Calculated properties

According to r2SCAN+rVV10, ZnGa2HfS6 (P-1) has a volume of 21 Å³ per atom. At the r²SCAN level, MgFeAs (P4/nmm) shows a volume of 16 Å³ per atom. According to r2SCAN+rVV10, half-Heusler LiInSn (F$\bar{4}$3m, #216) has a volume of 25 Å³ per atom. When it is measured, the volume is 24.80 Å³/atom (diffraction). According to r2SCAN+rVV10, trigonal Fe$_4$GaSb (P3m1, #156) has a volume of 13 Å³ per atom. At the r2SCAN+U level, monoclinic CoHf$_2$O$_5$ (P2$_1$/m, #11) shows a volume of 12 Å³ per atom. According to r2SCAN+U, orthorhombic Fe$_2$RuO$_6$ (Pbcn, #60) has a volume of 10 Å³ per atom. At the r2SCAN+rVV10 level, LaBiZnO4 (Pnma) (no spin) shows a volume of 16 Å³ per atom. According to r2SCAN+U+rVV10, monoclinic AgVNO$_5$ (P2$_1$/m, #11) has a volume of 12 Å³ per atom. According to r²SCAN, tetragonal Sr$_3$RhO$_5$ (P4/mbm, #127) has a volume of 15 Å³ per atom. At the r2SCAN+rVV10 level, triclinic NbO(SeO$_3$)F (P1, #1) shows a volume of 14 Å³ per atom. At the r²SCAN level, CoCr3Te6 (P-31m) shows a volume of 25 Å³ per atom. At the r²SCAN level, Li2Ba2Mn6P4OSe2 (I4/mmm) shows a volume of 19 Å³ per atom. According to r2SCAN+rVV10, triclinic InAlNbTe$_5$ (P$\bar{1}$, #2) has a volume of 32 Å³ per atom. At the r2SCAN+rVV10 level, In2BiSe (P4mm) (no spin) shows a volume of 28 Å³ per atom. According to r²SCAN, trigonal Zn$_3$Mo$_2$N$_4$ (P3m1, #156) has a volume of 11 Å³ per atom. At the r2SCAN+rVV10 level, triclinic V$_2$SiSe$_5$ (P$\bar{1}$, #2) shows a volume of 23 Å³ per atom. According to r2SCAN+rVV10, hexagonal Hg$_3$O$_2$(TeO$_3$) (P6$_3$mc, #186) has a volume of 16 Å³ per atom. At the HSE level, monoclinic Fe$_8$Ti$_3$O$_{18}$ (C2/m, #12) shows a volume of 12 Å³ per atom. At the r²SCAN level, orthorhombic Mg$_3$MnScN$_4$ (Pmc2$_1$, #26) shows a volume of 12 Å³ per atom. At the r2SCAN+U level, orthorhombic CuMoO$_4$ (Cmcm, #63) shows a volume of 13 Å³ per atom. Experimentally, CuMoO4 (P-1) has a volume of 11.13 Å³/atom (diffraction). At the r2SCAN+rVV10 level, Ge2MoO7 (P21) shows a volume of 13 Å³ per atom. According to r2SCAN+U, Ti2O3 (C2/c) has a volume of 11 Å³ per atom. As measured, Ti2O3 (R-3c) has a volume of 10.44 Å³/atom (diffraction). According to r2SCAN+rVV10, monoclinic Zn$_2$CrS$_4$ (P2$_1$/m, #11) has a volume of 19 Å³ per atom. According to r²SCAN, trigonal Cu$_2$C (P$\bar{3}$m1, #164) has a volume of 11 Å³ per atom. At the r2SCAN+U level, tetragonal NiRh$_2$O$_4$ (I4$_1$md, #109) shows a volume of 11 Å³ per atom. At the r2SCAN+U level, orthorhombic Sc$_2$TiO$_5$ (Cmc2$_1$, #36) shows a volume of 12 Å³ per atom. According to r2SCAN+rVV10, triclinic YMoSe$_3$ (P$\bar{1}$, #2) has a volume of 23 Å³ per atom. According to r2SCAN+U, monoclinic MnFe$_2$F$_9$ (C2/c, #15) has a volume of 15 Å³ per atom. At the r2SCAN+rVV10 level, triclinic KNiC$_{13}$NF$_4$ (P1, #1) shows a volume of 13 Å³ per atom. At the r²SCAN level, orthorhombic GeNb$_4$Te$_8$ (Imm2, #44) shows a volume of 28 Å³ per atom. According to r2SCAN+rVV10, ScVAsSe2 (R3m) has a volume of 21 Å³ per atom. At the r2SCAN+rVV10 level, orthorhombic Na$_2$CdTe$_2$ (Ibam, #72) shows a volume of 31 Å³ per atom.